DFT results

Q: What does G₀W₀@r2SCAN give for Cs2NaP (P6_3/mmc)?
A: The minimum direct gap from r²SCAN-based G₀W₀ is 1.29 eV and the lowest direct bandgap relative to the fundamental bandgap (one-shot GW from r2SCAN) is 0.07 eV.

Task: estimate the G₀W₀@r2SCAN result for sodalite-type LaB3C3 (start: r²SCAN).
Answer: minimum direct gap from r²SCAN-based G₀W₀ 2.48 eV and lowest direct bandgap relative to the fundamental bandgap (one-shot GW from r2SCAN) 1.18 eV

Q: What does G₀W₀@r2SCAN give for LiGe2N3 (Cmc2_1) (start: r²SCAN)?
A: The minimum direct gap from r²SCAN-based G₀W₀ is 4.78 eV and the lowest direct bandgap relative to the fundamental bandgap (one-shot GW from r2SCAN) is 0.00 eV.
Experiment gives LiGe2N3 (Cmc21) a band gap of 3.9 eV (powder, diffuse reflectance).

Q: What does G₀W₀@r2SCAN give for Na6O(SO4)2 (Fm-3m) (start: r²SCAN)?
A: The minimum direct gap from r²SCAN-based G₀W₀ is 6.39 eV and the lowest direct bandgap relative to the fundamental bandgap (one-shot GW from r2SCAN) is 0.02 eV.